Computed values

r²SCAN run on Si: silicon with 3 N and 1 Si added, in charge state +1, structure 75ab04 finished: E − E_initial = -1.29 eV
r2SCAN+rVV10 run on ZrTeO4 (P21/c, #14) finished: mass per unit volume = 6.00 g/cm^3, decomposition energy ΔEd (compound minus competing phases) = 41 meV atom⁻¹, cohesion energy = 5.74 eV atom⁻¹
GGA-PBEsol run on Al2GaInP4/Si (cation-first stacking, ε_Si = +1.25%) finished: magnitude of the lattice strain in the barrier layer = 1.12 %
Our DFT code (PBEsol) run on SiC: 4H-SiC with 1 Al and 2 C added, and 2 Si removed, in charge state −1, structure 2df32a finished: E − E_initial = -0.31 eV
r2SCAN+rVV10 run on KAcSiSe4 (P21, #4) finished: V/N = 29.6 Å³ per atom
GGA-PBE run on ReSi2(110) surface (I4/mmm, #139) finished: γ_surf = 0.42 J m⁻²
r²SCAN run on B2 RhIn finished: total magnetic moment per atom = 0.00 μB per atom
r²SCAN run on rutile (TiO2) finished: OH* binding free energy ΔG_OH = 2.23 eV, OER overpotential = 1.07 V, free energy change from *OH to *O = 2.30 eV, absolute difference between 1.6 eV and the free energy change of the OH-to-O step = 0.70 eV
HSE run on ThTeIF (P21/m) finished: calculated min. direct gap = 2.56 eV
VASP (PBEsol) run on Zr-doped Ni Σ5(310) grain boundary finished: GB segregation energy = -1.99 eV per solute, embrittling potency of the solute = -0.900 eV per solute, segregation energy for the most loosely bound solute = -1.99 eV
PET-MAD, on a structure that it relaxed and DFT didn't run on PtPb3(10-10) surface (P63/mcm, #193) finished: MLIP adsorption energy E_ads of H at the MLIP-relaxed geometry = 0.15 eV
r²SCAN run on LuCo2B2C (I4/mmm, #139) finished: largest atomic magnetic moment = 0.95 μB, magnetization = 0.00 T, modulus of the electron spin polarization P(EF) = 0.0 %, lowest energy among non-FM spin configurations, referenced to FM = -29 meV per magnetic atom
r²SCAN run on Mg2PtF2 (P-3m1) finished: formation energy = -2.34 eV atom⁻¹
Our DFT code (LDA, charged gate) run on Br|Ge1Si4|H at −0.8% strain with 12×10¹² electrons per cm² finished: ΔEg (Stark) = 148 meV, gate-stack CET = 1.51 nm
r2SCAN+rVV10 run on rock salt SrO finished: EST (hole) = 0.34 eV, self-trapped hole level depth = 1.28 eV
r²SCAN run on NiAsSe (P213, #198) finished: V/N = 16.6 Å³ per atom; vs experimental value: volume = 16.66 Å³/atom (diffraction)
GGA-PBE run on CsPt2Sn (R-3m, #166) finished: V/N = 31.2 Å³ per atom
GGA-PBEsol run on Rh2Cu (P-3m1) finished: formation energy = 0.03 eV atom⁻¹
rev-vdW-DF2 run on Nb2CCl2 (R-3m, #166) finished: V/N = 16.7 Å³ per atom
RPBE run on Ir/Re/Ru(0001) at 45 °C and 100 Pa (remark: counted from water less hydrogen) finished: ΔE_O = 1.29 eV
r2SCAN+rVV10 run on Ba3NiCu (P-6m2, #187) finished: V/N = 38.7 Å³ per atom
r²SCAN run on HoRhZn (Pnma, #62) (remark: 4f moments left out) finished: total magnetic moment per atom = 0.00 μB per atom
HSE06+D3 run on TlCuGa2O4 (C2, #5) finished: calculated min. direct gap = 3.00 eV, mass per unit volume = 6.94 g/cm^3
effective-mass theory with HSE06 parameters and dopant level run on Si with doping density N_P = 8.5 × 10¹⁴ cm⁻³ (remark: the next with an even envelope) finished: energy splitting to the next level = 7.24 meV